Formula	Symmetry	System	Theory	Remark	Atomic volume [Å^3/atom]	experiment
Si6Ge3CSn2	P1	+1% biaxial strain in the (010) plane	PBEsol	-	20.8	-
silicon dioxide (SiO<sub>2</sub>)	P6<sub>2</sub>22	(11-20) in-plane biaxial strain of -3%	BKS (force field)	-	13.5	unstrained SiO2 (P6222): volume = 13.23 Å³/atom (diffraction)
Fe<sub>2</sub>Ni	P-3m1	(10-10) in-plane biaxial strain of -0.75%	PBEsol	-	10.9	-
TaW2SnSe3S5	P3m1	-	PBE+D3(BJ)	doubtful: the k-mesh, or the interpolation on it, may be too coarse	19.8	-
Mg6InSn	P4/mmm	-	SevenNet-0 (machine-learned potential)	-	22.8	-
nichromite (nickel chromite)	-	-2.25% [001] uniaxial strain	MACE-MPA-0 (machine-learned potential)	-	10.6	unstrained NiCr2O4 (Fd-3m): volume = 10.24 Å³/atom (302 K, diffraction)
delafossite copper indium oxide	-	(10-10) in-plane biaxial strain of -1.6%	PBE	-	14.0	unstrained CuInO2 (R-3m): volume = 13.60 Å³/atom (diffraction)
In<sub>6</sub>GaAs<sub>7</sub>	R3m	-	PET-MAD-S 1.6 (machine-learned potential)	-	27.6	-
Ga<sub>2</sub>NSb	P-4m2	-	LDA	-	18.4	-
ordered ZnS<sub>0.5</sub>Se<sub>0.5</sub>	P3m1	(0001) in-plane biaxial strain of +2%	PBE	-	22.4	-
MgZnO2	P-6m2	-0.8% uniaxial strain along [0001]	r²SCAN	-	11.1	-
SnGe<sub>2</sub>Se<sub>3</sub>	P-3m1	(0001) in-plane biaxial strain of -0.5%	PBE	-	24.2	-
ordered InSb<sub>0.5</sub>As<sub>0.5</sub>	P-4m2	-	PBE	-	33.0	-
KLaTe<sub>2</sub>	R-3m	+2% [1-100] uniaxial strain	MACE-MPA-0 (machine-learned potential)	-	40.4	unstrained KLaTe2 (R-3m): volume = 38.36 Å³/atom (diffraction)
trinickel boride (Ni<sub>3</sub>B)	Pnma	-	SevenNet-0 (machine-learned potential)	-	9.4	volume = 9.48 Å³/atom (293 K, diffraction)
CdMnS<sub>2</sub>	Cm	+1.6% [100] uniaxial strain	PBEsol	-	22.9	-
Ag2CuSn	Pmn21	-1% biaxial strain in the (001) plane	PBEsol	-	16.7	-
GeSiO4	I41md	-	rigid-ion Morse (force field)	-	8.9	-
LiRhAl2	Fm-3m	-	PBE	-	13.7	volume = 13.35 Å³/atom (diffraction)
Si3Ge2Sn	P3m1	+1% uniaxial strain along [0001]	CHGNet 0.3.0 (machine-learned potential)	-	23.7	-
indium(I) bromide (InBr)	Cmcm	-	PBE	-	34.2	volume = 32.67 Å³/atom (diffraction)
ordered Sn<sub>0.1</sub>Si<sub>0.4</sub>Ge<sub>0.5</sub>	I-4m2	+2% [001] uniaxial strain	PBEsol	-	22.7	-
sodium bismuth sulfide (NaBiS<sub>2</sub>)	P4/mmm	pressurized to 3 GPa	PBEsol	-	21.4	-
dolomite (CaMgC<sub>2</sub>O<sub>6</sub>)	-	-	PBEsol	-	10.6	volume = 10.67 Å³/atom (diffraction)